Crystal	Symmetry	System	Theory	Remark	Volume [Å^3/atom]	experimental value
hexagonal yttrium disilicide	-	-	DFT (PBEsol)	-	18.6	volume = 17.71 Å³/atom (diffraction)
Mo1 N1 Ta1	P4/nmm	(110)-plane biaxial strain: -2.25%	DFT (PBE)	-	12.0	unstrained Mo1 N1 Ta1 (P4/nmm): volume = 12.34 Å³/atom (diffraction)
Ba1 Te3 Ti1	P6_3/mmc	(0001)-plane biaxial strain: -1%	DFT (r2SCAN)	-	32.2	-
B2 ScCd	-	-	DFT (PBEsol)	-	21.2	-
Nb1 Y1	Cm	-3% uniaxial deformation along [100]	MACE-MPA-0 (machine-learned potential)	doubtful: it relaxed to a cell whose proportions differ from the given one's by over 8%	24.6	-
half-Heusler MgNiBi	F-43m	pressure: 2 GPa	DFT (PBEsol)	-	19.1	-
CuAu-ordered InGaSb2	P-4m2	-	DFT (PBEsol)	-	31.5	-
Nb	Im-3m	+0.75% biaxial strain in the (001) plane	r²SCAN+SOC	-	18.1	unstrained Nb (Im-3m): volume = 18.56 Å³/atom (diffraction)